DFT results

Task: estimate the r2SCAN+D3(BJ) result for titanium monoselenide (Cmme).
Answer: average volume per atom 18.1 Å³/atom
Measurements on TiSe (P63/mmc) find a volume of 17.06 Å³/atom (diffraction).